First-principles data

According to r2SCAN, IPSr2 [#166] has a volume per atom of 34.8 Å³/atom. In experiments on F6Rb2Zr (P-3m1), the volume is 17.60 Å³/atom (diffraction). According to r2SCAN, F6Rb2Zr [#164] has a volume per atom of 17.2 Å³/atom. According to r2SCAN+U, Cs3FeO5 [#140] has a volume per atom of 21.7 Å³/atom. According to PBE, Hg2LaPd [#63] has a volume per atom of 23.8 Å³/atom. According to r2SCAN+rVV10, Ga3SrTe4 [#187] has a volume per atom of 34.1 Å³/atom. According to r2SCAN, Se4Th3 [#220] has a volume per atom of 24.9 Å³/atom. At the r2SCAN+rVV10 level, Cl3ITa [#71] shows a volume per atom of 27.9 Å³/atom. According to r2SCAN, LaP5 [#11] has a volume per atom of 22.1 Å³/atom.